Calculated properties

When trigonal YSc₂N₃ (P3̄m1, No. 164) is calculated with DFT (PBEsol), the lattice constant a is 3.256 Å, the lattice constant c is 7.974 Å, the density is 5.008 g/cm³, the mean distance to the nearest neighbour is 2.287 Å and the shortest distance between two atoms is 2.270 Å.
We ran DFT-LDA on the (010) surface plane of orthorhombic In₃PAs₂ (Imm2, No. 44) (6.3 Å film) and found that its calculated smallest direct gap is 0.958 eV. Measurements on bulk In3PAs2 (alloy, F-43m) find a band gap of 0.7 eV (0 K, transmission edge and photoluminescence).